| Crystal | Symmetry | System | Theory | Remark | Net moment [μB per atom] | measured |
|---|---|---|---|---|---|---|
| Zn₆MnO₈ | Fm3̄m, cubic | - | vdW-DF2 | - | 0.20 | - |
| CeRu₂As₂ | I4/mmm, tetragonal | +2% biaxial strain in (001), no Poisson relaxation | PBEsol+SOC | - | 0.11 | unstrained CeRu2As2 (I4/mmm): saturation moment per atom = 0.234 μB (powder, in a saturating field, along c, 2 K, high-field magnetisation along the easy axis) |
| NbV3CN3 | P3m1 | - | DFT (PBEsol) | - | 0.07 | - |
| Hf₅Mn₄Cu | P4/mmm, tetragonal | uniaxially strained by +1.2% along [110] | HSEsol | - | 0.47 | - |
| UAl₂ | Fd3̄m, cubic | uniaxially strained by +3% along [001] | HISS | - | 1.06 | - |
| AgSmSe2 | R-3m | on the lattice of NaSmSe2 | DFT (PBEsol) | - | 1.25 | - |
| orthorhombic LuNiO₃ | - | applied [010]–[100] shear of +4.5% | r2SCAN meta-GGA | - | 0.20 | - |
| L12-ordered Fe₃Pt | - | uniaxially strained by +4.5% along [110] | optB88-vdW | - | 2.14 | unstrained Fe3Pt (Cu3Au type, Pm-3m): saturation moment per atom = 2.24 μB (0 K, ordered state) |
| Sr₃MnBi₂O₉ | P3̄m1, trigonal | - | r2SCAN meta-GGA | - | 0.22 | - |
| Fe2CoGe | F-43m | - | PBEsol+SOC | - | 1.25 | saturation moment per atom = 1.25 μB (polycrystal, 5 K, SQUID magnetometry at 5 T) |
| BiRuO₃ | Pm3̄m, cubic | - | DFT (PBEsol) | - | 0.17 | - |
| Fe₃InSn₂ | P6/mmm, hexagonal | - | DFT (PBEsol) | not the ground state | 0.86 | - |